Calculated properties

PbS [P63mc] by r2SCAN+rVV10 => bulk modulus 38 GPa; vs lab value: PbS (alpha, rock salt (B1), Fm-3m): bulk modulus 51 GPa (angle-dispersive powder XRD in DAC)
ZnVMg₁₄ [P6̄m2] by DFT-r2SCAN => bulk modulus 44 GPa
Ni₂La₂Ge₂C [C2/m] by DFT-r2SCAN => bulk modulus 81 GPa
Mn3CrSn2(PO4)6 [P1] by r2SCAN+U => bulk modulus 139 GPa
Zr4FeCu3 [P4/mmm] by DFT-r2SCAN => bulk modulus 123 GPa
SnCo₆Y₁₂ [Im3̄] by DFT-r2SCAN => bulk modulus 55 GPa
ZnCa₂BaO₄ [Cmcm] by DFT-r2SCAN => bulk modulus 104 GPa
W₅Ta₄Ti [P4/mmm] by DFT-r2SCAN => bulk modulus 243 GPa
SnZnSr [P6₃/mmc] by DFT-r2SCAN => bulk modulus 43 GPa
MnTaP [Pnma] by DFT-r2SCAN => bulk modulus 200 GPa
Au₂Pd₂V [I4/mmm] by DFT-r2SCAN => bulk modulus 161 GPa
Ir₃Rh₂ [I4/mmm] by DFT-r2SCAN => bulk modulus 340 GPa
Ga₃RhSc₂YGe₂ [Amm2] by DFT-r2SCAN => bulk modulus 106 GPa
NiYbH₃ [Pm3̄m] by DFT-r2SCAN => bulk modulus 115 GPa
In₄Rh₃ [R3̄m] by DFT-r2SCAN => bulk modulus 138 GPa
CrMnB2 [Amm2] by DFT-r2SCAN => bulk modulus 258 GPa
AlInSe₃ [P6₁] by r2SCAN+rVV10 => bulk modulus 33 GPa
CuMgCa₄ [F4̄3m] by DFT-r2SCAN => bulk modulus 26 GPa
Ga₅PdMg [P4/mmm] by DFT-r2SCAN => bulk modulus 77 GPa
CaAgGe [Pnma] by DFT-r2SCAN => bulk modulus 63 GPa
Ga₂ZnAuY [I4̄m2] by DFT-r2SCAN => bulk modulus 99 GPa
Y₆AsP₂Se₃ [C2/m] by DFT-r2SCAN => bulk modulus 84 GPa
Sm₂OSeF₂ [P6₃/m] by DFT-r2SCAN => bulk modulus 94 GPa
MgGa2Te4 [I-42m] by r2SCAN+rVV10 => bulk modulus 34 GPa